[rMS-RPBEl] Co4LaCaP4 [#123]: calculated band gap Eg = 0.00 eV
[BEEF-vdW] AlNi4Ta2Ge5 [#139]: calculated band gap Eg = 0.00 eV
[hybrid DFT (HSE06)] Cu4Ag3 (010) surface [#8], 5.5 Å film: calculated band gap Eg = 0.00 eV
[DFT-LDA] Co3Ru2, (001)-oriented slab, about 13 Å thick ({110} on the underlying cubic axes), with Ir for the outermost Ru: calculated band gap Eg = 0.00 eV
[HSE12s] Tl6SePo2 [#12]: calculated band gap Eg = 0.00 eV
[hybrid DFT (HSE06)] CaAg2In [P63/mmc]: calculated band gap Eg = 0.00 eV
[hybrid DFT (HSE06)] Al2Cu2Co (110) surface [#107], 8.4 Å film: calculated band gap Eg = 0.00 eV
[hybrid DFT (HSE06)] GaZr2C (11-20) surface [#160], 4.9 Å film: calculated band gap Eg = 0.00 eV
[DFT (r2SCAN)] FeZr3Hf3Se2 [#157]: calculated band gap Eg = 0.00 eV
[AM05] SnPb4Se4Te [#166]: calculated band gap Eg = 0.31 eV [lab value: SnPb4Se4Te (alloy, Fm-3m): band gap 0.14 eV (300 K, handbook value)]
[optB88-vdW] AlLiSe2 [#115]: calculated band gap Eg = 2.21 eV [lab value: AlLiSe2 (Pna21): band gap 3.6 eV (powder, optical band gap)]
[HSE12s] Pd3CuIn2 [P4/mmm], (110) surface, 9.2 Å film: calculated band gap Eg = 0.00 eV
[r2SCAN+rVV10] NiPS (100) surface [#14], 11.0 Å film: calculated band gap Eg = 0.00 eV
[DFT (PBEsol)] Ir2NiO6 [P42/mnm], (001) surface, 13.9 Å film: calculated band gap Eg = 0.00 eV
[HISS] Zn6Pd5 [#12]: calculated band gap Eg = 0.00 eV
[HISS] InCd2CuSe4 (010) surface [#8], 8.4 Å film: calculated band gap Eg = 2.08 eV [lab value: bulk InCd2CuSe4 (alloy, F-43m): band gap 1.05 eV]
[PBEsol+SOC] monoclinic wolframite-type WCuO4 [#13] (remark: not the ground state): calculated band gap Eg = 0.00 eV [lab value: WCuO4 (P-1): band gap 2.25 eV]
[optB88-vdW] ordered RuGe0.5Si0.5 [#4] (remark: doubtful: the gap is so narrow that the bands may be crossed or inverted): calculated band gap Eg = 0.13 eV [lab value: RuGe0.5Si0.5 (alloy, P213): band gap 0.2 eV (electrical transport)]
[DFT (r2SCAN)] Cd5ZnS2SeTe3 [#8]: calculated band gap Eg = 0.80 eV
[hybrid DFT (HSE06)] W2VGeSi5 (010) surface [#42], 20.4 Å film: calculated band gap Eg = 0.00 eV
[sX-LDA] ordered Mg0.5Zn0.5S (010) surface [#26], 20.3 Å film: calculated band gap Eg = 3.35 eV
[HSEsol] Sn2Ir (311) surface [#225], 5.7 Å film: calculated band gap Eg = 0.00 eV [lab value: bulk Sn2Ir (Fm-3m): band gap 0 eV (a metal, no gap)]
[hybrid DFT (HSE06)] Mo4WNb (010) surface [#35], 6.7 Å film: calculated band gap Eg = 0.00 eV
[hybrid DFT (HSE06)] Y2AsSb [P63/mmc], (11-20) surface, 8.3 Å film: calculated band gap Eg = 0.36 eV